Computed values

According to GGA-PBE, ErBiW2O9 (space group Pnma) has a heat of formation of -2.33 eV/atom. When Ni2VGa (Fm-3m) is measured, the volume is 12.23 Å³/atom (diffraction). According to HSEsol, L21 Ni₂VGa has a mean atomic volume of 11.6 Å^3/atom. Experimentally, BaIrO3 (3C) has a Debye temperature of 335 K (calorimetric, low-temperature specific heat). According to r²SCAN+rVV10, cubic perovskite BaIrO₃ has a speed of sound for longitudinal waves of 5.48 km s⁻¹, a speed of sound (shear) of 2.86 km s⁻¹ and a Debye temperature θD of 406 K. According to AM05, perovskite RbCoF₃ has a calculated band gap of 0.00 eV. At the r2SCAN meta-GGA level, monoclinic KLuW₂O₈ shows an energy required to separate the solid into free neutral atoms of 6.41 eV/atom. At the vdW-DF2 level, orthorhombic GdMnO₃ shows a calculated smallest direct band-gap energy Eg,dir of 1.14 eV. When CdSc2S4 (Fd-3m) is measured, a = 10.733 Å (spinel). At the optB86b-vdW level, spinel CdSc₂S₄ shows a unit-cell parameter a of 10.736 Å. Experiment gives TlSe (I4/mcm) a smallest direct gap of 0.99 eV (in the basal plane, polarised optical measurement). At the HSE06+D3 level, tetragonal TlSe shows a calculated smallest direct band-gap energy Eg,dir of 0.91 eV. At the SCAN level, tetragonal spinel Mn₃O₄ shows a C33 of 170 GPa, a C44 of 50.5 GPa and a C66 of 27.4 GPa. Measurements on SiAs2 (Pa-3) find a = 6.023 Å (diffraction). According to HSE06 hybrid DFT, pyrite-type SiAs2 (space group Pa-3) has a unit-cell parameter a of 6.025 Å. Measurements on SrO2 (I4/mmm) find a = 5.03 Å (CaC2 type, larger face-centred tetragonal cell). At the BLYP level, SrO2 (space group I4/mmm) shows a unit-cell parameter a of 3.602 Å and a unit-cell edge length c of 6.939 Å. In the lab, YB4 (P4/mbm) shows a formation enthalpy of -261.7 kJ/mol, or -0.5425 eV/atom (UB4 type, 298 K, reaction calorimetry with Pt). According to MACE-MPA-0 (a learned potential that was trained on PBE), at its own relaxed structure and not DFT's, YB₄ (space group P4/mbm) has a heat of formation of -0.60 eV/atom. At the revPBE level, Rb₅Li₆B₁₁O₂₂ (space group C2) shows a heat of formation of -2.23 eV/atom. At the r2SCAN meta-GGA level, B2 ScAl shows a mean atomic volume of 19.1 Å^3/atom. Experiment gives NaBr (Fm-3m) a band gap of 7.1 eV. According to HSEsol, rock salt NaBr (space group Fm3̄m) has a calculated smallest direct band-gap energy Eg,dir of 5.31 eV. Experiment gives Ba2In2Se5 (Pbca) a = 12.225, b = 13.657, c = 13.182 Å (diffraction, on the paper's own axes). At the DFT-LDA level, Ba₂In₂Se₅ (space group Pbca) shows a unit-cell parameter a of 12.061 Å, a lattice constant b of 13.350 Å and a unit-cell edge length c of 12.921 Å. In experiments on IrAs2 (P21/c), the volume is 17.34 Å³/atom (diffraction). According to vdW-DF-cx, iridarsenite (IrAs₂) has a mean atomic volume of 17.5 Å^3/atom. Measurements on AgGaS2 (I-42d) find an electronic permittivity of 5.7 (optical reflectivity). According to PBE+D3, tetragonal AgGaS₂ has a clamped-ion dielectric permittivity ε(∞) of 7.22. According to vdW-DF3-opt2, NaYbP₂S₆ (space group P1̄) has a unit-cell parameter a of 6.832 Å, a lattice constant b of 7.076 Å, a unit-cell edge length c of 9.050 Å, a lattice angle α of 87.88 °, an angle between the a and c axes of 87.33 ° and a lattice angle γ of 89.10 °. At the PBE+D3 level, ScAg2 (space group I4/mmm) shows a heat of formation of -0.33 eV/atom. According to vdW-DF2, beta-LiGaO₂ has a G_iso of 48.3 GPa, a polycrystalline Young's modulus E of 121 GPa, a ν_iso of 0.258, a C11 of 163 GPa, a C12 of 60.4 GPa and a C13 of 43.3 GPa. Experiment gives GeO2 (P3121) a band gap of 6.6 eV (hexagonal, quartz type). According to HSE06+D3, quartz-type GeO₂ has a calculated smallest direct band-gap energy Eg,dir of 5.63 eV. Measurements on MnF2 (P42/mnm) find a refractive index of 1.476 (rutile, single crystal) and a size of the birefringence of 0.029 (at 632 nm). According to HSE06 hybrid DFT, rutile-type MnF₂ (at the r2SCAN+U geometry) (remark: on the structure from r²SCAN+U, of the electrons alone, at long wavelengths) has a refractive index n of 1.51 and a Δn of 0.0279. At the rev-vdW-DF2 level, 1T-FeI₂ shows a calculated band gap of 0.00 eV. In the lab, BaDy2CuO5 (Pnma) shows a = 12.248, b = 5.66, c = 7.173 Å (diffraction, on the paper's own axes). According to r2SCAN meta-GGA, green phase BaDy₂CuO₅ has a unit-cell parameter a of 12.147 Å, a lattice constant b of 5.655 Å and a unit-cell edge length c of 7.139 Å. Measurements on FeTe (P63/mmc) find a volume of 17.67 Å³/atom (diffraction). According to GGA-PBEsol, tetragonal FeTe (space group P4/nmm) has a mean atomic volume of 20.5 Å^3/atom. According to r2SCAN meta-GGA, MgTa2O6 (space group P42/mnm) (on the r2SCAN+D4 structure) has a clamped-ion dielectric permittivity ε(∞) of 4.68. Experiment gives ScAl2 (Fd-3m) a formation enthalpy of -141.6 kJ/mol, or -0.4892 eV/atom (reaction calorimetry). At the BEEF-vdW, with its ensemble's spread level, C15 ScAl₂ (space group Fd3̄m) shows a heat of formation of -0.49 eV/atom. In experiments on CsDyZnTe3 (Cmcm), the volume is 35.46 Å³/atom (153 K, diffraction). At the PBE+D3 level, CsDyZnTe₃ (space group Cmcm) shows a mean atomic volume of 34.9 Å^3/atom. At the GLLB-SC level, minium (Pb₃O₄) (geometry: r2SCAN) shows a calculated smallest direct band-gap energy Eg,dir of 2.29 eV. At the LC-ωPBE level, Pb3BiV3O12 (space group Cc) (on the r2SCAN structure) shows a calculated smallest direct band-gap energy Eg,dir of 8.86 eV. In experiments on Ba(IO3)2·H2O (C2/c), b = 7.981 Å (single crystal, 295 K, single-crystal X-ray diffraction, on the paper's own axes). According to PBE+D3, Ba(IO₃)₂·H₂O (space group C2/c) has a unit-cell parameter a of 13.282 Å, a lattice constant b of 8.031 Å, a unit-cell edge length c of 9.002 Å and an angle between the a and c axes of 131.25 °.